FeSi-type ReSi: theory against experiment

Volume
- calculated, rev-vdW-DF2: 13.72 Å³/atom
- calculated, PBE: 13.8 Å³/atom
- calculated, r²SCAN+D3: 13.39 Å³/atom
- calculated, HSE06: 13.43 Å³/atom
- calculated, LDA: 13.26 Å³/atom
- calculated, PBEsol: 13.46 Å³/atom
- calculated, r2SCAN: 13.55 Å³/atom
- calculated, r²SCAN+D4: 13.46 Å³/atom
- calculated, PET-OMat-S (machine-learned potential): 13.89 Å³/atom
- calculated, PBE0: 13.43 Å³/atom
- calculated, PET-MAD (a learned potential that was trained on r²SCAN), at its own relaxed structure and not DFT's: 13.62 Å³/atom
- calculated, BLYP: 14.51 Å³/atom
- calculated, B3LYP: 14 Å³/atom
- calculated, vdW-DF-cx: 13.58 Å³/atom
- experiment: 13.61 Å³/atom (diffraction)

Density
- calculated, PBEsol: 13.17 g/cm³
- calculated, r2SCAN: 13.13 g/cm³
- calculated, PBE: 12.89 g/cm³
- experiment: 13.4 g/cm³ (FeSi type (B20))

Lattice constant a
- calculated, PBE0: 4.754 Å
- calculated, LDA: 4.733 Å
- calculated, PBE+D3: 4.755 Å
- calculated, r2SCAN: 4.768 Å
- calculated, r²SCANh: 4.755 Å
- calculated, PBE: 4.797 Å
- calculated, r²SCAN+rVV10: 4.759 Å
- calculated, B3LYP: 4.82 Å
- calculated, PBEsol: 4.764 Å
- calculated, rev-vdW-DF2: 4.788 Å
- calculated, vdW-DF2: 4.908 Å
- calculated, HSEsol: 4.731 Å
- calculated, revPBE: 4.811 Å
- calculated, HSE06: 4.754 Å
- experiment: 4.774 Å
- experiment: 4.775 Å (powder)
- experiment: 4.774 Å (FeSi type)

Debye temperature
- calculated, r2SCAN: 385 K
- calculated, PBEsol: 396.7 K
- calculated, PET-OMAD-S (machine-learned potential): 377.2 K
- experiment: 420 K (FeSi type, calorimetric, extrapolated to 0 K)

Band gap
- calculated, r2SCAN: 0.00 eV
- calculated, LAK: 0.00 eV
- calculated, vdW-DF3-opt2: 0.00 eV
- calculated, WC: 0.00 eV
- calculated, r²SCAN+rVV10: 0.00 eV
- calculated, HSE12s: 0.00 eV
- calculated, PBEsol: 0.00 eV
- calculated, LDA: 0.00 eV
- calculated, HSE06: 0.00 eV
- calculated, SCAN: 0.00 eV
- calculated, MS1: 0.00 eV
- calculated, r²SCAN+SOC: 0.00 eV
- calculated, HSEsol: 0.00 eV
- calculated, PBE: 0.00 eV
- experiment: 0 eV (FeSi type, a metal, no gap)

Formation energy
- calculated, MS2: -0.173 eV/atom
- calculated, r²SCAN+D4: -0.323 eV/atom
- calculated, revPBE: -0.268 eV/atom
- calculated, PBE0: -0.379 eV/atom
- calculated, r²SCAN+rVV10, corrected for spin-orbit coupling: -0.261 eV/atom
- calculated, MACE-MPA-0 (a learned potential that was trained on PBE), at its own relaxed structure and not DFT's: -0.318 eV/atom
- calculated, HSE06: -0.364 eV/atom
- calculated, PBEsol: -0.357 eV/atom
- calculated, PET-OMat (a learned potential that was trained on PBE), at its own relaxed structure and not DFT's: -0.265 eV/atom
- calculated, HSE06, corrected for spin-orbit coupling: -0.325 eV/atom
- calculated, r²SCAN+SOC: -0.254 eV/atom
- calculated, BEEF-vdW, with its ensemble's spread: -0.272 eV/atom
- calculated, LDA: -0.339 eV/atom
- calculated, PBE: -0.285 eV/atom
- experiment: -52.7 kJ/mol, or -0.273 eV/atom (formation enthalpy, 298 K)
- experiment: -42.6 kJ/mol, or -0.221 eV/atom (formation enthalpy, 298 K)
- experiment: -52.9 kJ/mol, or -0.274 eV/atom (formation enthalpy, 298 K)